RbSnInBr₄Cl₂ (space group C2, #5) was studied in DFT-HSE06, where its harmonic average of the effective mass of holes over crystal directions equals 4.614 m_0 and its max. Γ phonon freq. (computed cell) equals 228.4 cm⁻¹.
Within HSE06+D3(BJ), PdTa₂S₄Se₂ (space group C2/m, #12) is found to have a near-Fermi-level density of states (DOS, window half-width ≈ 0.4 eV) of 0.106 states/eV per atom.
Within DFT (LDA), Cd₄Zn₂STe₅ (space group P3m1, #156) is found to have an atomic volume of 30 Å³/atom.
BaMgN₄ (space group C2, #5) was studied in DFT-HSE06, where its atomic volume equals 16 Å³/atom.
Within DFT-r2SCAN, Al₂Hf₂O₇ (space group C2/m, #12) is found to have a harmonic average of the effective mass of holes over crystal directions of 1.676 m_0.
Within DFT-PBEsol, HfTa₂NbC₄ (space group Pmm2, #25) is found to have a Debye temperature from elastic constants of 620.5 K.
MnIr₂ (space group Cmmm, #65) was studied in SevenNet-l3i5 (machine-learned potential), where its wavenumber of the lowest-lying optical phonon at the Brillouin zone centre (negative if imaginary) equals 90.52 cm⁻¹.
Within PET-OMAD-S (machine-learned potential), WPt (space group P4/nmm) (remark: without LO-TO splitting) is found to have a top zone-centre optical mode of 205 cm⁻¹.
B₅AlAs₂Sb₄ (space group P3m1, #156) was studied in DFT-PBEsol (remark: without LO-TO splitting), where its top zone-centre optical mode equals 665 cm⁻¹.
LiGaSeS (space group I2₁2₁2₁, #24) (ε_biax = -1.5% in the (001) plane) was studied in HSEsol (remark: without LO-TO splitting), where its top zone-centre optical mode equals 392 cm⁻¹.
ilmenite-type ZnGeO3 (space group R-3) was studied in DFT-PBEsol, where its E_f equals -1.7 eV/atom.
Rb₂LiYCl₆ (space group Fm3̄m, #225) was studied in SevenNet-l3i5 (machine-learned potential), where its atomic volume equals 29 Å³/atom.
BaSbO₃ (space group R3̄, #148) was studied in SevenNet-0 (machine-learned potential), where its wavenumber of the lowest-lying optical phonon at the Brillouin zone centre (negative if imaginary) equals 44.14 cm⁻¹.
Within DFT-PBEsol, Sr2PdO4 (space group Cmmm) is found to have a wavenumber of the lowest-lying optical phonon at the Brillouin zone centre (negative if imaginary) of 93.99 cm⁻¹.
Within PBEsol+D3(BJ), wurtzite indium monoantimonide (shear strain of +1.5% between the [0001] and [11̄00] directions) is found to have a strain-induced change in total energy of 0.360 meV per atom and a τ_shear of 0.234 GPa.
TiTa2Mo (space group Immm) was studied in DFT-HSE06, where its calculated bandgap equals 0.0 eV.
BeZn₂CdS₄ (space group P4̄2m, #111) (same cell size and shape as BeZn₂CdSe₄) was studied in DFT-PBEsol, where its wavenumber of the lowest-lying optical phonon at the Brillouin zone centre (negative if imaginary) equals 75.53 cm⁻¹, its average ε_∞ equals 6.074, its static refractive index n(0) averaged over directions equals 2.465 and its birefringence (n_e − n_o) equals -0.016.
Within DFT-PBEsol, HfRhSi₂ (space group Pmn2₁, #31) is found to have an E_f of -0.8 eV/atom.
HfZrMoPd (space group P4mm, #99) was studied in DFT-r2SCAN, where its near-Fermi-level density of states (DOS, window half-width ≈ 0.2 eV) equals 0.630 states/eV per atom, its Fermi-surface average of v_F equals 4.139 10⁵ m/s, its unscreened plasma energy averaged over polarisation directions equals 4.512 eV, its ħω_p,ab equals 4.698 eV, its c-axis unscreened plasma energy equals 4.115 eV and its orientation-averaged ρλ product equals 12.43 10⁻¹⁶ Ω m².
Within PBEsol+D3(BJ)+SOC, wurtzite magnesium selenide (space group P6₃mc, #186) (ε_biax = -4.5% in the (101̄0) plane) is found to have a wavenumber of the lowest-lying optical phonon at the Brillouin zone centre (negative if imaginary) of 45.82 cm⁻¹.
Y₂In (space group P6₃/mmc, #194) (+2.4% uniaxial strain parallel to [11̄00]) was studied in DFT-PBEsol, where its atomic volume equals 27 Å³/atom. As measured, unstrained Y2In (P63/mmc) has a volume of 28.26 Å³/atom (diffraction).
Sc₂RhZn (space group Fm3̄m, #225) was studied in PET-OMAD-S (machine-learned potential), where its longitudinal sound velocity v_l (polycrystalline) equals 5.125 km s⁻¹, its S-wave velocity of the polycrystalline material equals 2.549 km s⁻¹ and its Debye temperature from elastic constants equals 331.7 K.
Within DFT-r2SCAN, In₂Ga₄AlN₇ (space group Imm2, #44) (remark: doubtful: two programs disagree under PBEsol) is found to have an E_f of -0.6 eV/atom.
BiInO₃ (bismuth indate) (space group R3̄, #148) was studied in MACE-MPA-0 (machine-learned potential), where its atomic volume equals 15 Å³/atom. In experiments on BiInO3 (Pna21), the volume is 13.99 Å³/atom (diffraction).
CuGeF6 (space group P-1) was studied in DFT-HSE06, where its longest Cu bond length in the first coordination shell equals 1.938 Å.
Within DFT-PBEsol, YScAg (space group I4mm, #107) is found to have an orientation-averaged ρλ product of 13.36 10⁻¹⁶ Ω m², an ab-plane ρ × λ of 11.19 10⁻¹⁶ Ω m², a ρλ product along [001] of 21.88 10⁻¹⁶ Ω m², a Poisson's ratio (Voigt–Reuss–Hill average) of 0.325, a longitudinal sound velocity v_l (polycrystalline) of 4.141 km s⁻¹ and a S-wave velocity of the polycrystalline material of 2.110 km s⁻¹.
Within DFT-r2SCAN, BaB₂ZrS₃O₃ (space group P1, #1) is found to have a density of 3.669 g cm⁻³, an average nearest-neighbor distance of 1.724 Å, a unit-cell parameter a of 5.553 Å, a lattice parameter b of 5.627 Å, a lattice parameter c of 7.183 Å and an average of the 6 shortest interatomic distances from the Ba site of 3.044 Å.
Within MACE-MPA-0 (machine-learned potential), Ba2CdO3 (space group Immm) is found to have an atomic volume of 19 Å³/atom.
Within r2SCAN+SOC, MgScZr2N (space group P4/mmm) is found to have an atomic volume of 18 Å³/atom.
Within PET-OMat-S+D3(BJ) (machine-learned potential), VCl₂ (vanadous chloride) (space group C2/m, #12) (shear strain of +3% between the [010] and [001] directions) (remark: doubtful: it relaxed to a cell whose proportions differ from the given one's by over 8%) is found to have a max. Γ phonon freq. (computed cell) of 290.9 cm⁻¹, a strain-induced change in total energy of 0.398 meV per atom and a τ_shear of 0.221 GPa.
FeSi₂ (iron disilicide) (space group P4/mmm, #123) (ε_biax = -1.6% in the (001) plane) was studied in DFT-r2SCAN, where its near-Fermi-level density of states (DOS, window half-width ≈ 0.2 eV) equals 0.357 states/eV per atom, its Fermi-surface average of v_F equals 2.777 10⁵ m/s, its strain-induced change in total energy equals 8.370 meV per atom and its mean in-plane stress σ_∥ (positive = tensile) equals -7.101 GPa.
K2Cd2OSe2 (space group C2/m) (-1.5% biaxial strain in the (010) plane) was studied in MS-PBEl, where its strain-induced change in total energy equals 2.097 meV per atom and its mean in-plane stress σ_∥ (positive = tensile) equals -0.781 GPa.